DFT results

Task: estimate the HSE06 hybrid DFT result for ordered Ta0.5Nb0.5N in No. 51 (3/3 SL).
Answer: average volume per atom 10.5 Å³ per atom

Q: What does r2SCAN meta-GGA give for AuCsTe in No. 63?
A: The average volume per atom is 43.3 Å³ per atom.
When AuCsTe (Pmma) is measured, the volume is 39.55 Å³/atom (diffraction).

Q: What does PET-OMat-S (machine-learned potential) give for Ga4Au2ReFe in No. 10 (2/2 SL)?
A: The average volume per atom is 16.0 Å³ per atom.

Task: estimate the r2SCAN meta-GGA result for PdNi2Ta in No. 59.
Answer: average volume per atom 13.2 Å³ per atom

Q: What does PET-OMAD-S (machine-learned potential) give for AgCuRu2Mg4 in No. 123 (3/3 SL)?
A: The average volume per atom is 15.2 Å³ per atom.

Task: estimate the EAM (force field) result for PtCo4W in No. 216.
Answer: average volume per atom 12.6 Å³ per atom

Task: estimate the SCAN result for PbPtPdYb in No. 123 (1/1 SL).
Answer: average volume per atom 19.0 Å³ per atom

Q: What does r2SCAN+D3(BJ) give for ordered GaTe0.25Se0.25S0.5 in No. 156 (1/1 SL)?
A: The average volume per atom is 24.4 Å³ per atom.

Q: What does HSE06 hybrid DFT give for In2Cd2AuRh in No. 123 (2/2 SL)?
A: The average volume per atom is 22.3 Å³ per atom.

Task: estimate the PET-OMat-S (machine-learned potential) result for SnPt5 in No. 65.
Answer: average volume per atom 16.3 Å³ per atom

Q: What does r2SCAN meta-GGA give for post-perovskite magnesium metagermanate?
A: The average volume per atom is 9.1 Å³ per atom.
Measurements on MgGeO3 (C2/c) find a volume of 10.88 Å³/atom (293 K, diffraction).

Q: What does HSE06 hybrid DFT give for Ge in P43212?
A: The average volume per atom is 20.7 Å³ per atom.
Experimentally, Ge (P43212) has a volume of 20.45 Å³/atom (diffraction).

Q: What does HSE06 hybrid DFT give for FrKAgAuTe2 in P3m1 (1 + 1 superlattice)?
A: The average volume per atom is 35.2 Å³ per atom.

Q: What does r2SCAN meta-GGA give for Ti2SiGe in P21/c (2 + 2 superlattice)?
A: The average volume per atom is 15.3 Å³ per atom.

Task: estimate the PET-OMat-S (machine-learned potential) result for InScTe2 in No. 187 (2/2 SL).
Answer: average volume per atom 32.3 Å³ per atom

Task: estimate the MACE-MPA-0 (machine-learned potential) result for Fe4Al3Si in P4/mmm.
Answer: average volume per atom 11.3 Å³ per atom